crystal	space group	system	measured	theory	remark	result
Ga2Ge2S5	-	two-dimensional structure, at the lattice parameters of Sc2Ge2S5	-	DFT-PBE	-	E_vac − E_CBM 5.43 eV
Fe3Pt2Co3	P-4m2	under biaxial strain of -1% in the (001) plane	-	DFT-PBE	-	D(E) averaged from about 0.2 eV below to about 0.2 eV above EF 0.956 states/eV per atom; near-EF spin polarization -58.32 %; maximum atom-resolved spin moment 2.773 Bohr magnetons; strain energy Es 1.901 meV/atom; average of the two in-plane principal stresses (tension taken as positive) -2.352 GPa
BaZrO2	R3m	-3% uniaxial strain along [0001], other dimensions held	-	DFT-PBEsol	doubtful	D(E) averaged from about 0.2 eV below to about 0.2 eV above EF 0.336 states/eV per atom
Ru4Co3Ni	P4/mmm	at the lattice parameters of Fe4Co3Ni	-	DFT-PBEsol	-	net magnetic moment μ 0.57 μ_B/atom
WGeV	I4mm	-	-	SevenNet-l3i5 (machine-learned potential)	without LO-TO splitting	highest optical phonon frequency at Γ 223 cm-1
CdNiO2	P3m1	-	-	DFT (LDA)	-	D_calc 6.604 g/cm3; mean nearest-neighbour distance 1.953 Å; unit-cell parameter a 3.259 Å; unit cell dimension c 5.553 Å; ⟨d⟩ from the Ni site to its 4 NNs 1.921 Å
wurtzite CuI	P63mc	-	CuI (F-43m): band gap 2.95 eV	GLLB-SC	-	theoretical Eg (direct) 2.580 eV
MgZnO2	P3m1	-	-	DFT (LDA)	-	E_f -2.36 eV atom⁻¹
CuZr2	C2/m	-	-	DFT-PBEsol	-	unit-cell parameter a 10.47 Å; unit cell dimension b 3.205 Å; unit cell dimension c 8.092 Å; D_calc 7.243 g/cm3; mean nearest-neighbour distance 2.637 Å; lattice angle β of the conventional cell 123.8 °
Pb2TiSnO6	Pmm2	-	-	DFT-PBEsol	doubtful: it includes the strain energy of another functional's geometry	E_f -2.02 eV atom⁻¹
CaZnSSe	P3m1	-	-	DFT-PBE	-	hole effective mass (harmonic mean over directions) 0.537 m_e
KScTi2O6	I-42m	-	-	HSE03	-	theoretical bandgap energy 3.23 eV
elemental silver	-	at 9 gigapascals	Ag (Fm-3m) at ambient pressure: volume 16.87 Å³/atom (diffraction)	SCC-DFTB (tight binding)	-	V/N 17.9 Å3/atom
LaScBiAlO6	R3	-	-	PET-OMAD-S (machine-learned potential)	-	V/N 13.0 Å3/atom
PtPdSi2	Pmn2_1	-3% strain along the [100] axis, no transverse cell relaxation	-	DFT (LDA)	-	mean nearest-neighbour distance 2.409 Å; shortest Pd nearest-neighbour distance 2.405 Å; longest Pd bond length in the first coordination shell 2.866 Å
In4NPAs2	P1	Cm-type order, 54% pairs of dissimilar atoms	-	DFT-PBE	doubtful: it relaxed to a cell whose proportions differ from the given one's by over 8%	V/N 24.9 Å3/atom
FeCo9	Amm2	-3% strain along the [010] axis, no transverse cell relaxation	-	PET-OMat-S (machine-learned potential)	-	strain energy Es 8.497 meV/atom; axial stress under uniaxial loading (tensile positive) -8.155 GPa
aluminium chloride	C2/m	under biaxial strain of +2.4% in the (001) plane	unstrained AlCl3 (C2/m): volume 22.09 Å³/atom (diffraction)	PBE+D3(BJ)	-	V/N 23.4 Å3/atom
Sr2BiFeO6	Fm-3m	-	-	DFT-r2SCAN	not the ground state	V/N 13.3 Å3/atom
NiAs-type scandium monotelluride	-	-	-	DFT-PBEsol	-	V/N 24.6 Å3/atom
InAl2PAs2	Cm	-	-	PBE0@PBE	-	theoretical bandgap energy 2.58 eV
sodium hexafluoroantimonate(V)	Fm-3m	-	-	DFT-PBE	-	VRH shear modulus G 8.48 GPa; Hill-averaged Young's modulus 22.84 GPa; elastic stiffness coefficient c11 62.59 GPa; elastic stiffness coefficient c12 5.79 GPa; elastic stiffness coefficient c44 2.58 GPa
YPbPS	P4/mmm	under biaxial strain of +2.4% in the (001) plane	-	DFT-r2SCAN	-	theoretical bandgap energy 0.00 eV
Li3Pb	Fm-3m	-	volume 18.69 Å³/atom (diffraction)	PET-OMAD-S (machine-learned potential)	-	V/N 18.1 Å3/atom
InGaSb2	P3m1	-	-	MACE-MPA-0+D3(BJ) (machine-learned potential)	-	incompressibility 48 GPa
MoReS2Se2	P-6m2	under biaxial strain of +0.5% in the (0001) plane	-	rev-vdW-DF2	-	D(E) averaged from about 0.2 eV below to about 0.2 eV above EF 0.429 states/eV per atom; strain energy Es 0.551 meV/atom; average of the two in-plane principal stresses (tension taken as positive) 0.814 GPa
V2Cu2Al3Ge5	Cmcm	-	-	DFT-PBE	-	unit-cell parameter a 5.374 Å; unit cell dimension b 12.95 Å; unit cell dimension c 11.12 Å
Ni3Al	Fm-3m	on the lattice of Ni3Sn	unstrained Ni3Al (cubic Cu3Au type (L1_2), Pm-3m): ordered moment 0.075 μB (for Ni, magnetisation)	LAK	-	average band velocity magnitude at EF 2.224 10⁵ m/s; maximum atom-resolved spin moment 0.698 Bohr magnetons
HfZr2Ti3N6	C2/m	under biaxial strain of -1% in the (001) plane	-	PET-OMat-S (machine-learned potential)	-	V/N 10.8 Å3/atom
Zr3VS8	P2/m	-	-	PBE+D3(BJ)	-	E_f -1.45 eV atom⁻¹
WMo3Te8	Imm2	-	-	rev-vdW-DF2	doubtful	electron effective mass 0.48 m_e
Ca2ZrTiO6	P4/mmm	-	-	DFT-HSE06	-	theoretical bandgap energy 3.17 eV